r²SCAN gives monoclinic SnCu$_{2}$S$_{3}$ (+1% uniaxial strain along [001], other dimensions held) a strain-induced change in total energy of 0.735 meV atom⁻¹ and a σ$_{uniaxial}$ (tensile > 0) of 1.177 GPa.

PET-OMat-S (machine-learned potential) gives Ga$_{4}$In$_{2}$AuAgLa$_{2}$ [C2] (remark: without LO-TO splitting) a highest optical phonon frequency at Γ of 219 1/cm.

GGA-PBEsol predicts that LiO [P$\bar{6}$m2] (+3% shear strain between [0001] and [11-20]) has a calculated band gap E$_{g}$ of 1.65 eV. Experimentally, unstrained LiO (P63/mmc) has an optical gap of 3.0 eV (powder, 295 K, UV/Vis diffuse reflectance).

HSE predicts that Pb$_{3}$ZnS$_{4}$ [C2/m] (remark: doubtful: it relaxed to a cell whose proportions differ from the given one's by over 8%) has a v$_{t}$ (polycrystal) of 1.610 km s⁻¹ and a Debye characteristic temperature from elastic data of 179.0 K.